crystal  symmetry  case  theory  remark  result  measured
willemite-II Si₃N₄  No. 220  -  revPBE+D3(BJ)  doubtful: it includes the strain energy of another functional's geometry  energy of formation -1.13 eV per atom  Si3N4 (P63): formation enthalpy = -828 kJ/mol (powder, 298.15 K, fluorine combustion calorimetry)
Fe1 Mn1 Ni9 Pt1  No. 38  -  GGA-PBE  -  density of states within about 0.4 eV of the Fermi level 1.105 states/eV per atom; spin polarisation near the Fermi level -39.92 %; largest spin moment on one atom 3.169 μB  -
Ti1 Zn2  No. 227  starting from the Fd-3m phase  GGA-PBE  doubtful: it includes the strain energy of another functional's geometry  energy relative to the P63/mmc structure -25.22 meV/atom  -
GaS  -  sheet, -0.75% uniaxial strain in its plane, at right angles to a shortest lattice vector  GGA-PBE  -  calculated band gap 2.54 eV  -
ordered W₀.₅Mo₀.₅  No. 65  (010) in-plane biaxial strain of +3%  CHGNet 0.3.0 (machine-learned potential)  -  energy relative to the unstrained cell 24.16 meV/atom; mean in-plane stress, positive in tension 7.441 GPa  -
Ge1 Nb1 Si3 Ti3  No. 6  +2% axial strain in the [100] direction  GGA-PBEsol  -  calculated band gap 0.00 eV  -
cubic NbN  -  -  GGA-PBE  -  bulk modulus 309 GPa  bulk modulus = 319 GPa (on a polycrystal)
huntite-type LaFe₃B₄O₁₂  -  (0001) in-plane biaxial strain of +0.75%  PET-OMat-S (machine-learned potential)  not the ground state  energy relative to the unstrained cell 1.289 meV/atom; mean in-plane stress, positive in tension 2.591 GPa  -